Calculated properties

Compound & Symmetry & Case & lab value & Method & Remark & Ionization potential (IP) [eV] \\
\hline
SiO2 & I41/amd & (100) surface, 3.5 Å film & SiO2 (amorphous): ionisation energy 9.4 eV & HSE06@PBE & - & 9.47 \\
K2S & Fm-3m & (111) surface, 8.6 Å film & - & LAK & - & 3.41 \\
WSSe & - & neutral sulfur-on-selenium antisite in a sheet, periodic cell with 36 atoms & - & HSE & doubtful & 5.58 \\
antimony(III) telluride (Sb$_{2}$Te$_{3}$) & No. 166 & 2D form, number of layers: 2 & - & r2SCAN+rVV10 & - & 4.71 \\
R8 tin(11$\bar{2}$0) surface & - & slab thickness 7.0 Å, H-passivated & - & r²SCAN & - & 4.87 \\
ordered In$_{0.8}$Al$_{0.2}$P$_{0.6}$As$_{0.4}$(0 1 0) surface & No. 8 & 4.2 Å slab & - & DFT-LDA & - & 5.48 \\
Al$_{2}$GaB$_{3}$N$_{3}$P$_{3}$(10$\bar{1}$0) surface & No. 157 & 14.3 Å slab & - & GGA-PBE & - & 4.88 \\
alpha-lead monoxide & No. 129 & 2D form, 1-layer & - & RPBE & - & 4.48 \\
indium(I) iodide (InI) & - & slab cut parallel to the (001) plane, roughly 12 Å in thickness, outermost In sites occupied by Tl & - & GGA-PBEsol & - & 5.03 \\
lithium beryllium arsenide (LiBeAs) & No. 129 & (1 0 0) facet, 11.3 Å slab & - & HSE06@PBE & - & 4.52 \\
α-PbO2-type germania(0 0 1) surface & - & 9.7 Å slab & - & r2SCAN+D3(BJ) & - & 7.93 \\
layered lithium niobite(11$\bar{2}$0) surface & - & 7.2 Å slab & - & r2SCAN+D3(BJ)-ATM & - & 3.03 \\
AlGa$_{2}$PAs$_{2}$(1 0 0) surface & No. 44 & 4.0 Å slab & - & GGA-PBE & - & 5.46 \\
monoclinic bismuth(III) oxide(1 0 0) surface & - & 10.8 Å slab & - & r²SCAN & - & 4.66 \\
InGaSb2 & P3m1 & (11-20) surface, 4.5 Å film & - & GGA-PBE & - & 4.85 \\
GeSe & - & sheet & - & r²SCAN & - & 4.29 \\
WMo2S6 & Cm & sheet, 2 layers & - & PW91 & doubtful & 5.48 \\
ordered W$_{0.5}$Mo$_{0.5}$Se$_{2}$ & No. 51 & 2D form, 1-layer & - & optB88-vdW & - & 5.32 \\
In3Ga2AlP6 & C2 & (100) surface, 6.0 Å film & - & r²SCAN & - & 5.67 \\
rocksalt tin monoselenide(0 0 1) surface & - & 6.0 Å slab & SnSe (orthorhombic (GeS-type, Pnma)): ionisation energy 4.92 eV ((100) face, XPS secondary cut-off) & r²SCAN & - & 4.41 \\
ordered W$_{0.5}$Mo$_{0.5}$TeSe & - & 2D form & - & vdW-DF-cx & - & 5.10 \\
3R-tungsten disulphide & No. 160 & 2D form, number of layers: 2 & WS2 (R3m): ionisation energy 5.74 eV (film, 1 layer) & rev-vdW-DF2 & doubtful & 5.41 \\
ordered GaP$_{0.8}$As$_{0.2}$(0 1 0) surface & No. 8 & 3.9 Å slab & - & rev-vdW-DF2 & - & 5.55 \\
tolbachite (cupric chloride) & No. 12 & 2D form, number of layers: 2 & - & rSCAN & - & 7.15 \\
aluminum gallium nitride (AlGa$_{2}$N$_{3}$) & No. 44 & (1 0 0) facet, 4.7 Å slab & - & HSE06@PBE & - & 6.25 \\
δ-gallium(II) selenide & - & 2D form, number of layers: 3 & GaSe (P-6m2): ionisation energy 5.4 eV (ultraviolet photoemission in ultrahigh vacuum) & r2SCAN+D3(BJ)-ATM & - & 5.57 \\
MoSeTe & - & sheet & - & HSE06@PBE & doubtful & 4.89 \\
ordered Mg$_{0.5}$Cd$_{0.5}$S(11$\bar{2}$0) surface & No. 166 & 3.8 Å slab & - & r²SCAN & - & 5.81 \\
PbCdSSe & R3m & (11-20) surface, 4.0 Å film & - & DFT-LDA & - & 5.27 \\
LiVOS(11$\bar{2}$0) surface & No. 160 & 7.4 Å slab & - & GGA-PBEsol & doubtful: the cells may differ in a second way, such as a distortion that only some of them made, so their differences needn't come from the stated change & 3.95 \\
ordered Ge$_{0.5}$Si$_{0.5}$O$_{2}$(0 0 1) surface & No. 14 & 9.4 Å slab & - & GGA-PBE & - & 7.14 \\
BaHfO2 & R3m & (11-20) surface, 5.5 Å film & - & GGA-PBE & - & 2.24 \\